Computed values

At the r2SCAN level, tetragonal InBi [P4/mmm, no. 123] shows an atomic volume of 29.9 Å³/atom. Measurements on InBi (P4/nmm) find a volume of 29.88 Å³/atom (diffraction).
At the LAK level, trigonal NbWCN [P3m1, no. 156] shows an atomic volume of 11.1 Å³/atom.